Compound, Symmetry, measured, Theory, Result
Tl4VBr7, C2/m, -, r2SCAN+U+rVV10, "hole eff. mass (9° from ab-plane normal) 0.94 m_0; m*_h,b 1.0 m_0; hole effective mass m_h* at 9° from [100] 1.7 m_0"
Y5ScCu6, Immm, -, r²SCAN, shortest Sc–Cu bond length 2.83 Å; shortest Y–Cu bond length 2.90 Å
C16H38N4O4, P-1, -, r2SCAN+rVV10, average atomic basin volume of carbon from Bader analysis 7.5 Å3; average atomic basin volume of hydrogen from Bader analysis 5.6 Å3; average atomic basin volume of oxygen from Bader analysis 16.0 Å3; average atomic basin volume of nitrogen from Bader analysis 16.7 Å3
Cu2Ga2Se7Cl8, C2/c, -, HSE06, theoretical band-gap energy 2.68 eV
La3ScSe6, Cmc21, -, r2SCAN+rVV10, number of electrons in occupied 5d states per La atom 1.7; number of electrons in occupied 4f states per La atom 0.2; centroid of the occupied La 4f PDOS (E_VBM = 0) -0.96 eV; number of electrons in occupied 3d states per Sc atom 1.6; number of electrons in occupied 4p states per Se atom 4.7; centroid of the occupied Se 4p PDOS (E_VBM = 0) -1.55 eV
CaCu8As4, I4/m, -, r²SCAN, Ca 3d contribution to N(E_F) in states per eV per Ca atom 0.18; Cu 3d contribution to N(E_F) in states per eV per Cu atom 0.14; As 4s contribution to N(E_F) in states per eV per As atom 0.020; As 4p contribution to N(E_F) in states per eV per As atom 0.49
Li2CdHfF8, I-4, -, r²SCAN, average volume per atom 11.2 Å^3/atom
Y4MgAu5, P4/mmm, -, r²SCAN, average volume per atom 22.0 Å^3/atom
SrMg2AuGe, I4mm, -, r²SCAN, plasma frequency 4.65 eV; rms band velocity at the Fermi level 7.34 ×10⁵ m/s; interconnect figure of merit ρλ 17.5 ×10⁻¹⁶ Ω m²; lowest Drude plasma frequency 3.93 eV; largest principal plasma frequency 5.82 eV; ρ_0λ along the best axis 12.9 ×10⁻¹⁶ Ω m²
Ca3BiP, Pnma, -, r2SCAN+rVV10 shifted to the HSE06 gap, refractive index n (λ → ∞) 3.00; ε_inf 8.97; real part of the complex refractive index at 589 nm 3.99; long-wavelength refractive-index anisotropy 0.075; Δn at 589 nm 0.158; energy at which direct absorption first reaches 1 per micrometre 1.58 eV
Rb2KMnO4, Imm2, -, r2SCAN+U, magnetization 0.14 T
SrCe2PuAs4, P2/m, -, r2SCAN+rVV10, Sr 4d contribution to N(E_F) in states per eV per Sr atom 0.043; Ce 5d contribution to N(E_F) in states per eV per Ce atom 0.051; Ce 4f contribution to N(E_F) in states per eV per Ce atom 2.34; Pu 6d contribution to N(E_F) in states per eV per Pu atom 0.083; Pu 5f contribution to N(E_F) in states per eV per Pu atom 0.054; As 4s contribution to N(E_F) in states per eV per As atom 0.00
C2H9B7Sb2, Pna21, "volume 11.20 Å³/atom (150 K, diffraction)", r2SCAN+rVV10, average volume per atom 10.9 Å^3/atom
NbCr2P, Cmcm, -, r²SCAN, rigidity modulus 94.1 GPa; tensile modulus 233 GPa; transverse contraction ratio 0.24; ρ 6.82 g/cm³; bulk modulus (K) 149 GPa; elastic anisotropy (universal index) 0.47
Sr2Zr7O16, R-3, -, r²SCAN, average atomic basin volume of strontium from Bader analysis 16.1 Å3; average atomic basin volume of zirconium from Bader analysis 10.1 Å3; average atomic basin volume of oxygen from Bader analysis 13.5 Å3
Eu2ScSbO6, Fm-3m, -, r²SCAN, depth of the other spin channel's band edge below the valence band maximum 3.87 eV; opposite-spin conduction band edge above the CBM 0.01 eV
Ba2CuGa7, P-4m2, -, r²SCAN, number of electrons in occupied 5p states per Ba atom 5.9; occupied Ba 5p band centre relative to E_F -13.43 eV; number of electrons in occupied 3d states per Cu atom 9.7; occupied Cu 3d band centre relative to E_F -2.83 eV; number of electrons in occupied 4s states per Ga atom 1.2; occupied Ga 4s band centre relative to E_F -6.31 eV
LaCo2Al10, Cmcm, -, r²SCAN, electric field gradient (EFG) V_zz at lanthanum nuclei -0.61 ×10²¹ V/m²; lanthanum electric field gradient (EFG) asymmetry parameter 0.46; modulus of the lanthanum nuclear quadrupole coupling e²Qq/h 3.03 MHz; highest nuclear quadrupole resonance frequency of lanthanum 0.634 MHz; electric field gradient (EFG) V_zz at cobalt nuclei 0.88 ×10²¹ V/m²; cobalt electric field gradient (EFG) asymmetry parameter 0.93
Nb8Ir, I4/mmm, -, r²SCAN, energy width ΔE of the hyperbolic window 0.00 eV; average interband contribution to Im(ε) in the 800–2500 nm range 60
C10H11NO3S, P-1, -, r²SCAN, r2SCAN band gap without spin-orbit coupling 3.70 eV
TiPd2Au3, P21/m, -, r²SCAN, unscreened Drude plasma frequency ħω_p 3.02 eV; lowest of the three principal unscreened plasma energies 2.55 eV; lowest plasmon frequency 21.71 eV; solar energy absorption of an opaque layer 39 %; visible light transmittance of a 10 nm film 12 %; energy width ΔE of the hyperbolic window 0.00 eV
U3O6S2, Amm2, -, r2SCAN+U, electric field gradient (EFG) V_zz at sulfur nuclei 3.73 ×10²¹ V/m²; sulfur electric field gradient (EFG) asymmetry parameter 0.39; modulus of the sulfur nuclear quadrupole coupling e²Qq/h 6.26 MHz; highest nuclear quadrupole resonance frequency of sulfur 3.21 MHz
Ca2AgAu2Zn, Ibam, -, r²SCAN, imaginary dielectric function ε_2 (interband only) at 0.5 eV 56; imaginary dielectric function ε_2 (interband only) at 0.75 eV 31; imaginary dielectric function ε_2 (interband only) at 1 eV 19; imaginary dielectric function ε_2 (interband only) at 1.25 eV 23; imaginary dielectric function ε_2 (interband only) at 1.5 eV 26; imaginary dielectric function ε_2 (interband only) at 2 eV 16
PtCu2Au2, Cmmm, -, r²SCAN, Pt 5d contribution to N(E_F) in states per eV per Pt atom 0.43; Cu 3d contribution to N(E_F) in states per eV per Cu atom 0.16; Au 5d contribution to N(E_F) in states per eV per Au atom 0.065